DFT results

compound, space group, case, theory, remark, result, measured
hexagonal CaMg6Y2(11-20), P6/mmm, 13.5 Å film, r²SCAN, -, theoretical E_g 0.00 eV, -
PbHfO3, R-3, "(11-20) surface, 8.5 Å film", HSE12s, -, CBM depth below vacuum 2.42 eV, -
monoclinic FeO6RuSr2, C2/m, "neutral Sr vacancy, 40-atom cell", PBEsol, "doubtful: the moment doesn't fit the electron count, so bands are partly filled on this k-mesh", average DOS within approximately ±0.4 eV of the Fermi level 0.456 states/eV per atom; spin polarization around the Fermi energy 30.86 %; total spin magnetic moment of the cell 16.68 μ_B; maximum spin magnetic moment on a single atom 3.223 μ_B, -
triclinic Bi2HgSn2(100), P-1, 8.8 Å film, SCAN+rVV10, doubtful, average DOS within approximately ±0.2 eV of the Fermi level 0.446 states/eV per atom, -
orthorhombic Gd2GePd4Si3, Amm2, -, SevenNet-0 (machine-learned potential), -, V/N 17.8 Å3/atom, -
orthorhombic MgPd4Pt(100), Cmmm, 7.8 Å film, HISS, -, theoretical E_g 0.00 eV, -
NbW3CoNi3Ge4, Pm, -, r²SCAN, -, E_form -0.11 eV/atom, -
high-temperature barium metasilicate, -, "Ge substituting for Si, 1 in 8", r²SCAN, doubtful: the cell isn't fully relaxed, theoretical maximum bandgap in the neighbourhood of the Fermi energy 5.112 eV; theoretical gap between the highest occupied and lowest unoccupied levels 5.112 eV, -
tetragonal AsF5ORb2(100), I4mm, 11.8 Å film, PBEsol+D3(BJ), -, ionization energy 5.98 eV, -
orthorhombic strontium peroxide(100), Cmcm, 10.3 Å film, LDA, -, CBM depth below vacuum 1.10 eV, -
monoclinic manganese carbonate, P2/c, -, MGGAC, not the ground state, maximum spin magnetic moment on a single atom 4.614 μ_B, "MnCO3 (calcite, R-3c): ordered moment = 5 μB (for Mn)"
tetragonal cesium perrhenate(001), I4_1/amd, 7.3 Å film, PBEsol, -, CBM depth below vacuum 2.93 eV, -
Y2Ru3CoSi4, P-4m2, -, r2SCAN+rVV10, -, average DOS within approximately ±0.4 eV of the Fermi level 0.444 states/eV per atom, -
HgZn3S3Te, P3m1, -, PBEsol, -, lowest optical phonon frequency at Γ (imaginary shown as negative) 29.61 cm-1, -
Mg2Mo3O8, P63mc, -, r²SCAN, doubtful: this method may have relaxed the cell to another structure than the given one, a-axis length 5.760 Å; lattice parameter c 10.32 Å, "a = 5.763, c = 9.877 Å (293 K, diffraction)"
orthorhombic AlCrSe3, Cmc2_1, "atomically thin sheet, 2 layers", rVV10, -, net spin moment 0.60 Bohr magnetons per atom, -
orthorhombic BiCu6SbSe8, Amm2, -, OFR2, doubtful: it includes the strain energy of another functional's geometry, alloy formation enthalpy from the Pmm2 parent compounds Cu3SbSe4 and Cu3BiSe4 -0.525 meV atom⁻¹, -
NiAs-type aluminum arsenide, -, "Re substituting for Al, 1 in 36", PBEsol, doubtful, substitution energy 1.72 eV, -
CaMgF4, -, "(001) film, about 8 Å thick (on the ordered crystal's own axes)", HSE06, -, "theoretical direct gap E_g,dir 8.010 eV", -
monoclinic ordered CdSe0.25Te0.75, Cm, -, PBEsol, -, a-axis length 7.801 Å; lattice parameter b 4.514 Å; lattice parameter c 14.93 Å; theoretical density 5.847 g/cm3; average nearest-neighbor distance 2.735 Å; mean interatomic distance between selenium and its 4 nearest neighbouring atoms 2.685 Å, -
monoclinic I2PSbSr4, P2/m, -, r²SCAN, doubtful, average electron effective mass 0.41 m₀, -
monoclinic MgScZn3, P2_1/m, "neutral Sc interstitial, 40-atom cell, from the pure elements", MS-B86bl, doubtful: it includes the strain energy of another functional's geometry, defect formation enthalpy ΔH_f 1.89 eV, -
La2Ni2GeSi, P-6m2, "neutral Si vacancy, 24-atom cell", HSE06, -, average DOS within approximately ±0.4 eV of the Fermi level 0.624 states/eV per atom, -
Cu3PSe4, I-42m, "Mo substituting for P, 1 in 5", PBEsol, -, theoretical gap between the highest occupied and lowest unoccupied levels 0.000 eV, -
orthorhombic Ge5Si7, Pmm2, -, PBEsol, -, E_form 0.02 eV/atom, -
Pb3Sn3Se2Te4, Cm, "In substituting for Pb (site 1 of 3), 1 in 9", PBEsol, -, theoretical gap between the highest occupied and lowest unoccupied levels 0.000 eV, -
tetragonal AgSn2, I4/mmm, -, PBEsol, doubtful: it relaxed to a cell whose proportions differ from the given one's by over 8%, average DOS within approximately ±0.4 eV of the Fermi level 0.392 states/eV per atom, -
Fe2Pd3Ni, C2/m, "(100) surface, 7.9 Å film", BEEF-vdW, doubtful: it includes the strain energy of another functional's geometry, surface formation energy 1.69 J m-2, -
hexagonal Mo6P4Zr, P-6m2, -, SevenNet-l3i5 (machine-learned potential), -, stiffness matrix element C44 100.3 GPa; maximum zone-centre vibrational frequency of the computational cell 338.4 cm-1; Voigt-Reuss-Hill Poisson ratio ν_VRH 0.359; longitudinal acoustic velocity (polycrystalline average) 6.256 km s⁻¹; transverse elastic wave velocity in the polycrystal 2.931 km s⁻¹; Debye temperature (elastic) 397.3 K, -
AuNbS3, P21/m, -, r2SCAN+D3(BJ), -, V/N 21.1 Å3/atom, -
Sc2AsSb, R-3m, "(11-20) surface, 5.9 Å film", PBEsol, -, surface formation energy 1.38 J m-2, -
monoclinic CNb6P2(110), C2/m, 12.7 Å film, HSE06, -, average DOS within approximately ±0.2 eV of the Fermi level 0.431 states/eV per atom, -